Q: What does PBEsol give for Hf3TaNb2C6 in C2/m, No. 12?
A: The elastic-constant Debye temperature TD is 625.2 K.

Task: estimate the r2SCAN result for Rh2InSn (100) in I4/mmm, No. 139 (slab thickness = 6.5 Å).
Answer: vacuum work function 4.54 eV

Task: estimate the SCAN+rVV10 result for orthorhombic GdScO3.
Answer: net magnetic moment μ 1.40 Bohr magnetons per atom

Task: estimate the LDA result for VPt2Pd in P4/mmm, No. 123.
Answer: density of states within about 0.4 eV of the Fermi energy 1.038 states/eV per atom, spin polarisation near the Fermi level 68.82 % and largest on-site spin moment 1.393 μ_B

Q: What does MS-B86bl give for the point defect Mn_{Cd} in tetragonal Cu2CdGeSe4 (on 1 of 4 sublattice sites)?
A: The theoretical energy separation between the highest filled and lowest empty states is 0.024 eV.

Q: What does HISS give for the point defect Fe_{Ni} (13-fold site) in Ni8N in Fm-3m, No. 225 (on 1 of 32 sublattice sites) (remark: doubtful: the cells may be in different spin or electronic states, so their differences needn't come from the stated change)?
A: The cell spin magnetic moment is 23.46 μ_B and the largest on-site spin moment is 3.050 μ_B.

Experiment gives undoped Ta2O5 (Amm2) a band gap of 4.0 eV (powder, diffuse reflectance).
Task: estimate the HSE06 result for the neutral point defect H_{i} in Ta2O5 in Cmcm, No. 63 (calculated in a cell of 42 atoms).
Answer: theoretical maximum gap around the Fermi energy 4.546 eV and theoretical energy separation between the highest filled and lowest empty states 0.000 eV

Q: What does PBEsol give for a (11-20) film of Ta2Nb2C3 (approximately 8 Å thick, indexed in the ordered unit cell, with V on the outermost Ta sites)?
A: The average nearest-neighbour interatomic distance is 2.071 angstrom, the thickness between the outermost atoms is 6.258 angstrom and the substituent–host NN distance in the slab is 1.936 angstrom.